At the rSCAN level, face-centered cubic Pd shows a volume per atom of 14.9 Å³/atom. Experiment gives Pd (Fm-3m) a volume of 14.71 Å³/atom (diffraction).
According to PBEsol, Au₃CuSn₄ in P2/m (-2% [001] uniaxial strain) has a volume per atom of 21.4 Å³/atom.
At the PBEsol level, α-quartz SiO₂ in P3₁21 (biaxial ε∥ = -3%, (0001) plane) shows a volume per atom of 12.2 Å³/atom. In the lab, unstrained SiO2 (P3121) shows a volume of 12.56 Å³/atom (diffraction).
According to LDA, Al₂AsP in P3m1 (P3m1 ordering, 17% unlike pairs) has a volume per atom of 21.3 Å³/atom.
At the SevenNet-0 (machine-learned potential) level, YSc₂In₂N₅ in Cm shows a volume per atom of 12.8 Å³/atom.
According to PBE, Sr₂TiNbO₆ in P4/mmm (+1.6% [100] uniaxial strain) has a volume per atom of 13.0 Å³/atom.
According to PET-OMAD-S (machine-learned potential), Ni₂InBi in Pmn2₁ (biaxial ε∥ = +3%, (010) plane) has a volume per atom of 17.2 Å³/atom.
According to PBEsol, Ca2Ge in Fm-3m has a volume per atom of 30.0 Å³/atom. In the lab, Ca2Ge (P63mc) shows a volume of 31.39 Å³/atom (diffraction).
At the PET-OMat-S (machine-learned potential) level, SnGe₃ in P3̄m1 (biaxial ε∥ = +1.6%, (0001) plane) shows a volume per atom of 27.8 Å³/atom.
According to PBEsol, Pt₃CoGeSi₃ in Pm (biaxial ε∥ = -1.5%, (001) plane) has a volume per atom of 14.1 Å³/atom.
According to PBEsol, MgZn5S6 in P3m1 has a volume per atom of 19.7 Å³/atom.
According to LDA, HfZrN₂ in P3̄m1 has a volume per atom of 11.4 Å³/atom.
According to PBE, TiZr₂Al in R3̄m has a volume per atom of 19.9 Å³/atom.
According to LDA, Ag₂CuSn in P3m1 (pressure: 5 GPa) has a volume per atom of 16.4 Å³/atom.
According to SevenNet-0 (machine-learned potential), HfZrC₂ in P4/mmm (+0.5% [001] uniaxial strain) has a volume per atom of 12.9 Å³/atom.
At the r²SCAN level, Na2O in Pnma shows a volume per atom of 12.9 Å³/atom. In the lab, Na2O (Fm-3m) shows a volume of 14.25 Å³/atom (diffraction).
At the PBEsol level, HfO₂ in C2/m shows a volume per atom of 14.3 Å³/atom. In experiments on HfO2 (P21/c), the volume is 11.53 Å³/atom (diffraction).
According to SevenNet-0 (machine-learned potential), CsRbPdIBr₅ in Imm2 has a volume per atom of 36.9 Å³/atom.
According to PBEsol, LiNbO3 in Cmcm has a volume per atom of 13.9 Å³/atom. Experiment gives LiNbO3 (R3c) a volume of 10.61 Å³/atom (293 K, diffraction).
At the PBEsol level, Pd₆Ge₂Si in P6̄ (biaxial ε∥ = -1.2%, (0001) plane) shows a volume per atom of 14.5 Å³/atom.
At the optB88-vdW level, Sn2S3Se in P3m1 (-0.5% biaxial strain in the (0001) plane) shows a volume per atom of 24.5 Å³/atom.
At the LDA level, TiRuIrAl in P4mm (pressure: 3 GPa) shows a volume per atom of 13.3 Å³/atom.
According to rigid-ion Morse (force field), Ti2SiO6 in C2 has a volume per atom of 16.6 Å³/atom.
According to PBEsol, BaSrHf₂O₆ in P4/mmm (-2.4% [110] uniaxial strain) has a volume per atom of 13.8 Å³/atom.
At the r²SCAN level, antiperovskite Ca₃SnO in Pm3̄m shows a volume per atom of 22.5 Å³/atom. Measurements on it find a volume of 22.59 Å³/atom (diffraction).
According to rigid-ion Morse (force field), MgZn₃O₄ in P4̄m2 (+3% [110] uniaxial strain) has a volume per atom of 11.8 Å³/atom.
According to r²SCAN, TaNb₃C₃ in R3m (biaxial ε∥ = +0.5%, (0001) plane) has a volume per atom of 12.5 Å³/atom.
According to SevenNet-0 (machine-learned potential), BaPbSn2O6 in P4/nbm has a volume per atom of 14.4 Å³/atom.
At the PBE+U level, MnO in P4₂/mmc (remark: not the ground state; doubtful) shows a volume per atom of 14.0 Å³/atom. Experiment gives MnO (Fm-3m) a volume of 10.97 Å³/atom (diffraction).
At the PBE+D3(BJ) level, In₂SeS in R3m shows a volume per atom of 27.4 Å³/atom.
According to revTPSS, rock-salt PbTe has a volume per atom of 34.2 Å³/atom. Experiment gives it a volume of 33.73 Å³/atom (diffraction).
According to r²SCAN, hcp Tc in P63/mmc has a volume per atom of 14.2 Å³/atom. When Tc (P63/mmc) is measured, the volume is 14.30 Å³/atom (diffraction).